Calculated properties

tetragonal BGO in I4/mmm, +4.5% uniaxial strain along [110] by rev-vdW-DF2 -> calculated electronic band gap 0.76 eV [experiment: unstrained Bi4Ge3O12 (eulytite, I-43d): band gap = 4.1 eV (298 K, approximate value)]
monoclinic C10H6B2F4N4 in C2/m, at 6 GPa by HISS -> calculated E_g (direct) 5.208 eV, hole effective mass (harmonic mean over directions) 4.339 m0
tetragonal Co4TiZrSc2 in P4/mmm, +1.2% biaxial strain in the (100) plane by r²SCAN+rVV10 (remark: doubtful) -> volume 15.2 Å3/atom
TaRh in Cmmm by SOGGA -> volume 15.4 Å3/atom
CH3F in P21/c, at 2 GPa by HSE06+D3(BJ) (remark: doubtful: the cells may differ in a second way, such as a distortion that only some of them made, so their differences needn't come from the stated change) -> calculated electronic band gap 9.00 eV
tetragonal PdMn in P4/mmm, +3% biaxial strain in the (001) plane, other dimensions held by DFT (PBEsol) (remark: not the ground state) -> mean nearest-neighbour (NN) spacing 2.717 Å, distance from palladium to the closest atom in its first coordination shell 2.717 Å, distance from Pd to its farthest first-shell neighbor 2.997 Å
rhombohedral SnPd2Lu2Li2Si in R3m by DFT (LDA) (remark: doubtful: it includes the strain energy of another functional's geometry) -> ΔH_f -0.78 eV/atom
tetragonal CuCoNb2 in I4/mmm, -1.5% uniaxial strain along [110] by DFT (PBEsol) -> volume 14.0 Å3/atom
SnTe in Pm-3m, at 2 GPa by v2-sregTM -> density of states within about 0.2 eV of the Fermi energy 0.676 states/eV per atom, Fermi velocity averaged over the Fermi surface 7.816 10⁵ m/s
tetragonal CoIr2W in I4/mmm by MACE-MPA-0 (machine-learned potential) -> ΔH_f -0.22 eV/atom
BaAg2SiS3Se in P21 by MACE-MPA-0 (machine-learned potential) -> volume 24.5 Å3/atom
tetragonal CoAg2SiTe4 in I-42m, +1.6% biaxial strain in the (001) plane by hybrid DFT (HSE06) -> magnetization M 0.37 Bohr magnetons per atom
orthorhombic chromium ditelluride in Pnnm, +1% biaxial strain in the (001) plane by DFT (PBEsol) (remark: not the ground state) -> density of states within about 0.2 eV of the Fermi energy 0.551 states/eV per atom, largest on-site spin moment 2.340 μB, strain-induced change in total energy 2.144 meV atom⁻¹, mean biaxial stress (tension positive) 1.490 GPa
trigonal HfSi2C3 in P3m1, at 6 GPa by DFT (PBEsol) -> volume 11.7 Å3/atom
TaS2 in Pa-3 by rev-vdW-DF2 -> volume 18.5 Å3/atom [experiment: TaS2 (Fmm2): volume = 35.06 Å³/atom (diffraction)]
rhombohedral PtSnTiS6 in R3 by DFT (LDA) -> calculated E_g (direct) 0.672 eV